[DFT-LDA] HfMo₂N₃ (P-3m1): D(E) averaged from about 0.2 eV below to about 0.2 eV above EF = 0.503 states/eV per atom
[r²SCAN] Ni₈GeSi₃ (Imm2), at a pressure of 4 GPa: volume per atom = 10.7 Å³ per atom
[MACE-MPA-0 (machine-learned potential)] CoPtPd₂Si₄ (Pm), +1.5% axial strain along [001] at fixed cross-section: strain-induced change in total energy = 2.471 meV atom⁻¹, axial stress under uniaxial loading (tensile positive) = 3.681 GPa
[PET-OMat-S (machine-learned potential)] SiC (P3m1): volume per atom = 10.9 Å³ per atom [expt.: SiC (R3m): volume = 10.36 Å³/atom (diffraction)]
[GGA-PBEsol] LiCu₃Al₄O₈ (C2), biaxial ε∥ = -1.5%, (010) plane (remark: doubtful): directional harmonic mean hole mass ⟨1/mh*⟩⁻¹ = 5.812 mₑ
[GGA-PBEsol] Ca₆SnGeO₂ (P4/mmm), biaxial ε∥ = +1.2%, (001) plane: ε⊥ (normal to the (001) plane) = -0.526 %
[GGA-PBEsol] In₈SeS₄Te₃ (Cmm2), -1.5% uniaxial deformation along [001]: unit-cell parameter a = 6.786 Å, b-axis lattice constant = 11.46 Å, cell parameter along the c axis = 11.04 Å, density ρ = 5.834 g/cm³, average nearest-neighbour interatomic distance = 2.756 Å, minimum first-shell coordination distance d_min of In = 2.499 Å
[PET-OMat-S (machine-learned potential)] TiPtIr₂Si₄ (Pm), at a pressure of 10 GPa: volume per atom = 14.4 Å³ per atom
[PBE+D3(BJ)] Mg2ZnO3 (Pmmm), at 1.5 GPa: computed direct band gap = 2.741 eV
[DFT-LDA] Li8PbGeO8 (Amm2) (remark: doubtful): directional harmonic mean hole mass ⟨1/mh*⟩⁻¹ = 1.329 mₑ
[GGA-PBEsol] InAlGa₂S₆ (Cm), +1.5% axial strain along [010] at fixed cross-section: average nearest-neighbour interatomic distance = 2.325 Å, minimum first-shell coordination distance d_min of Al = 2.389 Å, longest center-to-vertex distance in the Al coordination polyhedron = 2.552 Å
[HSE] Sr₂ZrTiO₆ (P4/mmm): computed direct band gap = 3.715 eV
[GGA-PBE] K2AgNiF6 (Fm-3m): D(E) averaged from about 0.2 eV below to about 0.2 eV above EF = 0.164 states/eV per atom, spin polarisation in the vicinity of the Fermi level = 99.61 %, largest atomic spin magnetic moment = 1.075 Bohr magnetons
[MACE-MPA-0 (machine-learned potential)] In₇P₅As₂ (R3m), +1.2% uniaxial deformation along [0001]: volume per atom = 27.7 Å³ per atom
[GGA-PBEsol] ScHf₂Zr (Pmm2): density ρ = 9.297 g/cm³, average nearest-neighbour interatomic distance = 3.100 Å, unit-cell parameter a = 3.181 Å, b-axis lattice constant = 5.013 Å, cell parameter along the c axis = 5.524 Å, average Sc-site bond length (12 nearest neighbors) = 3.148 Å
[revTPSS] CoNiSi₄ (P4/mmm) (remark: doubtful: it includes the strain energy of another functional's geometry): ΔEf = -0.53 eV atom⁻¹